Computed values

Task: estimate the HSE06 result for a neutral N vacancy (site 2 of 4) in monoclinic ordered In0.5Ga0.5N in #9 (supercell size: 32 atoms).
Answer: calculated largest spacing between adjacent energy levels near the Fermi level 2.129 eV and calculated occupied-unoccupied gap 0.000 eV
As measured, In0.5Ga0.5N (alloy, wurtzite, P63mc) has a band gap of 1.75 eV (film, 295 K, optical absorption).

Task: estimate the r2SCAN+SOC result for orthorhombic Pd5Sn(110) surface in #67 (slab thickness = 9.1 Å).
Answer: electron work function 4.9 eV

Q: What does r2SCAN-L give for a neutral La vacancy (next to 1 Cu, 3 La and 12 Pd) in monoclinic La3Pd8Cu in #8 (36-site supercell, all Δμ = 0 relative to the elemental phases) (remark: doubtful: it includes the strain energy of another functional's geometry)?
A: The formation enthalpy is 2.2 eV.

Q: What does BEEF-vdW give for a thin film exposing the (11-20) face of LiYbPb (film thickness ~10 Å)?
A: The electron work function is 3.7 eV.

Task: estimate the HSE06 result for neutral P on the In site (site 3 of 3) in monoclinic In3Ga4P5As2 in #8 (supercell size: 42 atoms).
Answer: calculated occupied-unoccupied gap 0.555 eV, M_tot per cell 0.000 μ_B and maximum atom-resolved spin moment 0.000 μ_B

Q: What does r2SCAN+rVV10 give for Al replacing Sn in trigonal Hf2ZrSnSe8 in #156 (1 out of 4) (remark: doubtful: the moment doesn't fit the electron count, so bands are partly filled on this k-mesh)?
A: The M_tot per cell is 0.762 μ_B and the maximum atom-resolved spin moment is 0.089 μ_B.

Task: estimate the PBEsol result for a (100) slab of tetragonal CeS2 (cerium disulfide) in #129 (slab thickness = 8.0 Å).
Answer: VBM depth below vacuum 6.4 eV

Q: What does PBEsol give for monoclinic SrLaO4(010) surface in #8 (slab thickness = 8.1 Å)?
A: The calculated energy band gap is 0.0 eV.